First-principles data

Compound & Space group & Case & Method & Remark & Highest phonon wavenumber at q = 0 (without LO–TO splitting) [cm⁻¹] & observed \\
\hline
zinc-blende SiGe & F-43m & -2.4% biaxial strain in the (001) plane & PET-OMat-S (machine-learned potential) & without LO-TO splitting & 413 & Si0.5Ge0.5 (diamond-type random alloy, Fd-3m): highest zone-centre phonon = 490 cm⁻¹ (film, 300 K, Raman scattering) \\
hexagonal lanthanum oxysulfide & - & - & PET-OMAD-S (machine-learned potential) & without LO-TO splitting & 328 & - \\
CuIrMo2 & Pmm2 & - & PET-OMat-S (machine-learned potential) & without LO-TO splitting & 238 & - \\
CaAlSiH & P3m1 & - & PET-OMAD-S (machine-learned potential) & without LO-TO splitting & 1191 & - \\
TiAlN2 & P-4m2 & - & PET-OMAD-S (machine-learned potential) & without LO-TO splitting & 652 & - \\
PbFCl-type BaFCl & - & pressure: 6 GPa & DFT-PBEsol & without LO-TO splitting & 319 & - \\
chalcopyrite GaP0.5As0.5 & - & - & DFT-PBEsol & without LO-TO splitting & 364 & - \\
cubic perovskite cesium calcium fluoride & - & - & DFT-PBEsol & without LO-TO splitting & 362 & - \\
zirconium silicate (ZrSiO4) & I41/amd & - & DFT-PBEsol & without LO-TO splitting & 999 & highest zone-centre phonon = 1008 cm⁻¹ (zircon, tetragonal, Raman spectroscopy) \\
half-Heusler IrTiSb & F-43m & - & DFT (LDA) & without LO-TO splitting & 234 & - \\
lithium fluoride (LiF) & - & pressure: 10 GPa & PET-OMAD-S (machine-learned potential) & without LO-TO splitting & 371 & LiF (Fm-3m) at ambient pressure: highest zone-centre phonon = 305.2 cm⁻¹ \\
InGaNAs & R3m & - & PET-OMat-S (machine-learned potential) & without LO-TO splitting & 487 & - \\
CuKTe & P4/nmm & - & PET-OMAD-S (machine-learned potential) & without LO-TO splitting & 153 & - \\
BiCa2 & I4/mmm & - & DFT-PBEsol & without LO-TO splitting & 216 & - \\
cadmium metaarsenate (CdAs2O6) & P-31m & - & PET-OMat-S (machine-learned potential) & without LO-TO splitting & 705 & - \\
AlB2N2P & I-4m2 & -2.4% axial strain in the [100] direction & DFT-PBEsol & without LO-TO splitting & 953 & - \\
sodium chloride (NaCl) & - & -0.75% biaxial strain parallel to (001) & optB88-vdW & without LO-TO splitting & 189 & NaCl (Fm-3m): highest zone-centre phonon = 164 cm⁻¹ (film, far-infrared transmission) \\
alpha-potassium bifluoride & I4/mcm & - & DFT-PBEsol & without LO-TO splitting & 1786 & highest zone-centre phonon = 1450 cm⁻¹ (infrared absorption between 90 and 293 K) \\
GaLiSi & F-43m & - & DFT-PBEsol & without LO-TO splitting & 362 & - \\
ferroelectric sodium nitrite & - & - & DFT-PBEsol & without LO-TO splitting & 1343 & highest zone-centre phonon = 1327 cm⁻¹ (powder, Raman) \\
strontium disilicide (SrSi2) & P-3m1 & - & DFT-PBEsol & without LO-TO splitting & 417 & - \\
GaBP2 & P3m1 & - & SevenNet-l3i5 (machine-learned potential) & without LO-TO splitting & 728 & - \\
Al3PAs2 & I-4m2 & - & DFT-PBE & without LO-TO splitting & 422 & - \\
AlAg & P-3m1 & - & DFT (LDA) & without LO-TO splitting & 336 & - \\